DFT results

Within r²SCAN, strontium disilicide (P4132, #213) (-1.5% isotropic strain within the (111) plane) is found to have a volume per atom of 22.8 Å³ per atom. In experiments on unstrained SrSi2 (P4332), the volume is 23.26 Å³/atom (diffraction). Bi2MnTe4 (R-3m, #166) ((0001)-plane biaxial strain: +3%, cell clamped out of plane) was studied in rev-vdW-DF2, where its magnetic moment per atom equals 0.71 μB per atom. Cs2Li2SiO4 (P-1) was studied in DFT-LDA, where its theoretical band gap Eg equals 3.58 eV. lonsdaleite (carbon) (P63/mmc, #194) (+1.6% isotropic strain within the (0001) plane) was studied in LCBOP (force field), where its strain energy Es equals 10.87 meV per atom and its mean in-plane stress σ∥ (positive = tensile) equals 18.62 GPa. Within DFT-LDA, manganese (Im-3m, #229) is found to have a density of states N(E) averaged over approximately EF ± 0.2 eV of 2.064 states/eV per atom and an average vF of 3.296 10⁵ m/s. Within GGA-PBE, SnGeSiO6 (P2, #3) is found to have a theoretical Eg (direct) of 2.740 eV. Within SevenNet-l3i5 (machine-learned potential), GaMn3P (Pm-3m, #221) (remark: not the ground state; without LO-TO splitting) is found to have a top zone-centre optical mode of 580 cm⁻¹. kalsilite (AlKSiO4) (P63, #173) was studied in HSE06@PBE, where its theoretical band gap Eg equals 6.33 eV. Within r²SCAN, AlInO3 (R3, #146) (remark: doubtful) is found to have a reciprocal of the direction-averaged inverse hole effective mass of 3.337 m_0. W3SnSSe7 (P3m1) was studied in DFT-LDA (remark: doubtful: it includes the strain energy of another functional's geometry), where its heat of formation equals -0.43 eV per atom. Al4PAs3 (R3m, #160) was studied in DFT-LDA, where its softest optical mode frequency at q = 0 (negative if unstable) equals 61.22 cm⁻¹. MnP-type nickel monosilicide (+2.4% strain along the [001] axis, no transverse cell relaxation) was studied in GGA-PBE, where its density of states N(E) averaged over approximately EF ± 0.2 eV equals 0.312 states/eV per atom, its strain energy Es equals 4.837 meV per atom and its applied uniaxial stress (σ > 0 for tension) equals 5.115 GPa. Within PET-OMat-S (machine-learned potential), yttrium oxyselenide (I4/mmm, #139) (at 3 GPa) is found to have a volume per atom of 17.3 Å³ per atom. Within GGA-PBE, PbCdSe2 (P4/mmm, #123) is found to have a heat of formation of -0.47 eV per atom. Within TASK, rock-salt magnesium sulfide is found to have a reciprocal of the direction-averaged inverse hole effective mass of 0.578 m_0. Within PET-OMat-S (machine-learned potential), TaNbAs2 (Imm2) (+1% biaxial strain in the (001) plane) is found to have a softest optical mode frequency at q = 0 (negative if unstable) of 129.8 cm⁻¹. Ru3TaN4 (P-3m1, #164) (fixed TaMo3N4 cell) was studied in GGA-PBE, where its theoretical band gap Eg equals 0.00 eV. Mo4Se3S5 (Cm, #8) (-1.2% isotropic strain within the (100) plane) was studied in PET-OMat-S+D3(BJ) (machine-learned potential), where its volume per atom equals 18.0 Å³ per atom. wurtzite beryllium selenide (P63mc, #186) was studied in PET-OMat-S (machine-learned potential), where its arithmetic mean of the Voigt and Reuss shear moduli equals 54.67 GPa, its E_Hill equals 132.1 GPa, its total energy per atom referenced to the zinc-blende (B3) structure equals 6.27 meV per atom, its VRH Poisson's ratio equals 0.208, its isotropic aggregate VP equals 5.942 km/s and its transverse sound velocity vt of the polycrystalline aggregate equals 3.607 km/s. Zr3HfCN3 (R3m, #160) ([1-100] axis strained uniaxially by +0.5%) was studied in GGA-PBEsol, where its volume per atom equals 12.0 Å³ per atom. Within MACE-MPA-0 (machine-learned potential), Mg4As2S (P4/mmm, #123) is found to have a single-crystal elastic constant C44 of 25.14 GPa. Within GGA-PBEsol, Zn2Na2O3 (P21/c, #14) (-2.4% isotropic strain within the (100) plane) is found to have a theoretical Eg (direct) of 1.120 eV. Within PET-MAD-S 1.6+D3(BJ) (machine-learned potential), AlBN2 (Imm2, #44) ([010] axis strained uniaxially by +1.6%) is found to have a volume per atom of 10.1 Å³ per atom. Within GGA-PBE, an atomically thin sheet of gallium(II) sulfide (ε_biax = +2.4% in plane) is found to have an ionization energy of 6.08 eV.